Simulation summary

Crystal & Space group & Case & Theory & Remark & Result & experiment \\
\hline
Cd$_{3}$Zn$_{3}$Se$_{5}$Te & P3m1 & - & Stillinger-Weber (force field) & - & bulk modulus B 60 GPa & - \\
Sn$_{2}$SbTe$_{2}$Se & Pm & - & HSE06 & - & computed band-gap energy 0.0 eV & - \\
Zr$_{2}$IrNi$_{3}$Si$_{4}$ & P$\bar{4}$m2 & biaxial ε$_{∥}$ = -0.5%, (001) plane & r2SCAN & - & average volume per atom 14 Å³ per atom & - \\
GeH$_{2}$ClI & Pna2$_{1}$ & at 2 GPa & rVV10 & - & average volume per atom 20 Å³ per atom & - \\
N-niobium pentoxide & - & biaxial ε$_{∥}$ = -3.6%, (001) plane & BEEF-vdW & - & conduction-band effective mass 0.89 m₀ & unstrained Nb2O5 (phase not stated): electron mass 3 m_e (density-of-states) \\
ScIn$_{3}$S$_{6}$ & R32 & ordering with R32 symmetry, 38% of pairs unlike & revTPSS & - & computed band-gap energy 1.5 eV & - \\
Rb$_{3}$SiH$_{7}$ & P4/mbm & - & LDA & - & computed lowest direct bandgap 2.688 eV & - \\
UV$_{2}$ & Fd$\bar{3}$m & under uniaxial strain of +3% in the [001] direction & N12 & - & computed band-gap energy 0.0 eV & - \\
Sn$_{5}$GeSi$_{4}$ & Cm & - & PBEsol & - & density of states within about 0.2 eV of the Fermi energy 0.041 states/eV per atom & - \\
C6H18BGaO & P21/c & - & r2SCAN+D3(BJ) & doubtful: the cell isn't fully relaxed & average volume per atom 8 Å³ per atom & volume 9.26 Å³/atom (190 K, diffraction) \\
Ba2Mg2Sb2O & I4/mmm & - & SevenNet-l3i5 (machine-learned potential) & - & bulk modulus B 42 GPa & - \\
Sb$_{2}$As$_{2}$Te$_{3}$ & Pm & at 3 GPa & r2SCAN+rVV10 & doubtful: the k-mesh, or the interpolation on it, may be too coarse & density of states within about 0.4 eV of the Fermi energy 0.172 states/eV per atom & - \\